In experiments on CoSbTi (F-43m), the transverse speed of sound is 3.237 km/s and the Debye temperature is 416 K (polycrystal, from elastic constants, from speeds of sound). At the r²SCAN level, half-Heusler CoSbTi shows a shear-wave speed of 3.34 km/s and a Debye temperature of 432 K.

At the r²SCAN level, orthorhombic C2LaNi [Amm2, orthorhombic] shows a shear-wave speed of 3.54 km/s.